orthorhombic yttrium magnesium oxide YMgO (Cmce, #64); DFT (r2SCAN); bulk modulus B 59 GPa
Pr4N3 (R-3m), (0001) surface; DFT (PBEsol); surface energy per unit area 0.76 J/m^2
Hf4MnN2 (Cmcm); DFT (r2SCAN); mass density 12.84 g/cm^3; energy above the convex hull of competing phases 62 meV/atom; cohesive energy 6.60 eV/atom; DOS at E_F 0.39 per eV per atom
spinel tin nitride; DD-RSH-CAM with spin-orbit coupling; calculated DD-RSH-CAM E_g(min. direct) − E_g(fundamental) 0.00 eV
tetragonal scandium niobium oxide ScNb2O6 (P4_2/mnm, #136); DFT (r2SCAN); magnetic moment 0.00 μ_B/atom
La2Cd6Sn3 (P-62m), (10-10) surface; DFT (r2SCAN); surface energy per unit area 0.80 J/m^2
monoclinic Ho5SiS5 (Cm, #8); DFT (r2SCAN); V/N 23.3 Å^3/atom
YInO3 (P63cm), temperature: 300; hybrid DFT (HSE06); lattice thermal conductivity along the most conductive direction at 300 K from the Boltzmann transport equation with HSE06 12.17 W/m·K; HSE06-BTE average κ_lat at 300 K with no isotope scattering 11.54 W/m·K; 4ph share of the total scattering rate of heat-carrying phonons at 300 K (HSE06 phonon BTE) 3.2 %; phonon mean free path at 50% cumulative lattice thermal conductivity at 300 K (BTE, HSE06) 87.5 nm; phonon thermal conductivity along a at 300 K from the BTE with HSE06 force constants 11.21 W/m·K; HSE06-BTE κ_l ∥ b at 300 K 11.21 W/m·K
NbO(AsO4) (P4/n); DFT (r2SCAN); static dielectric constant ε_0 13.4
HfN (P63/mmc); DFT (r2SCAN); V/N 11.6 Å^3/atom; vs experiment: HfN (Fm-3m): volume 11.53 Å³/atom (diffraction)
zinc metagermanate ilmenite; DFT (r2SCAN); lattice thermal conductivity along the a axis at 300 K from the Boltzmann transport equation with r2SCAN 10.72 W/m·K; κ_L along b at 300 K (r2SCAN, phonon BTE) 10.72 W/m·K; phonon thermal conductivity along the c axis at 300 K from r2SCAN Boltzmann transport calculations 7.13 W/m·K; MFP below which phonons contribute 50% of κ_lat at 300 K (r²SCAN, BTE) 44.4 nm; lattice contribution to the thermal conductivity at 300 K (directional average, single isotope per element, r2SCAN + BTE) 9.69 W/m·K; 4ph share of heat-carrying phonon scattering at T = 300 K in r2SCAN 10 %
Ba2CdAsP (Cmc21), (130) surface; DFT (r2SCAN); surface energy per unit area 0.56 J/m^2
xenotime erbium phosphate; DFT (r2SCAN); bulk modulus B 162 GPa; vs experiment: bulk modulus 168 GPa
MnCo5Ga4 (P4/mmm); DFT (r2SCAN); V/N 11.7 Å^3/atom
hexagonal gadolinium nickel chloride Gd2Ni2Cl (P6_3/mmc, #194); r2SCAN+rVV10; V/N 20.9 Å^3/atom
rhombohedral Ca4TeS3 (R3m, #160); MPB, on r2SCAN+rVV10 with the gap of HSE06; minimum pitch between two waveguides at 633 nm 1073 nm
kyanite (Al2SiO5); r2SCAN+rVV10; magnetic moment 0.00 μ_B/atom
Ca2SiSe4 (Pnma); derived from AMSET without the carriers' screening of phonons (r2SCAN's bands fitted to HSE06's, with spin-orbit coupling), and from the phonons' Boltzmann equation (r2SCAN+rVV10); dimensionless figure of merit at 600 K, optimized over hole concentration, with the phonon thermal conductivity scaled from 300 K 0.122
tetragonal cadmium zinc oxide CdZn4O5 (I-4m2, #119), (100)-oriented surface; DFT (r2SCAN); surface energy per unit area 1.07 J/m^2
tetragonal terbium titanium silicide TbTiSi (P4/nmm, #129); DFT (r2SCAN); mass density 6.26 g/cm^3; energy above the convex hull of competing phases -33 meV/atom; DOS at E_F 0.41 per eV per atom
defect chalcopyrite zinc thiogallate; DFT (r2SCAN); V/N 21.0 Å^3/atom
monoclinic Ba2HgO2Cl2 (C2/m, #12); HSEsol, of the electrons alone, at long wavelengths; birefringence Δn 0.054; refractive index (RI) 1.831
rhombohedral chromium titanium telluride CrTi3Te6 (R-3, #148); DFT (r2SCAN); mean interband contribution to Im ε between 800 and 2500 nm 17.8; volume-normalized absorption cross-section of a small spherical particle in water, averaged over λ = 700–1350 nm 6.2 μm² per μm³; volume-normalized absorption cross-section of a small spherical particle in water, averaged over λ = 400–700 nm 15.0 μm² per μm³
monoclinic Lu2O2(O2) (C2/m, #12), (001)-oriented surface; DFT (r2SCAN); surface energy per unit area 1.19 J/m^2
AlB2-type tantalum diboride, (10-11)-oriented surface; DFT (PBEsol); surface energy per unit area 1.86 J/m^2
TiVO3 (R-3); DFT (r2SCAN); V/N 10.3 Å^3/atom
monoclinic indium aluminum phosphide InAl2P3 (Cc, #9); r2SCANh; V/N 22.0 Å^3/atom
Ni2FeSbO6 (R3); r2SCAN+U; maximum magnetic moment on an individual atom 3.97 μB; saturation magnetic polarisation J_s 0.00 T; magnetic energy difference ΔE = E_other − E_FM (lowest-energy other order) -29 meV per magnetic atom
tetragonal intermetallic RbPb2Sn2 (I4/mmm, #139); Meep, on r2SCAN+rVV10; polarization extinction ratio (PER) of the wire grid at 248 nm 18.3 dB; 248 nm transmittance as a wire-grid polarizer 47 %
orthorhombic intermetallic MnCo5Ga6 (Immm, #71); DFT (r2SCAN); bulk modulus B 165 GPa
cubic gallium bismuth antimonide Ga4BiSb3 (P-43m, #215); r2SCAN+rVV10; formation energy -0.15 eV/atom
Sc4ZnS2 (Cmcm); DFT (r2SCAN); V/N 19.6 Å^3/atom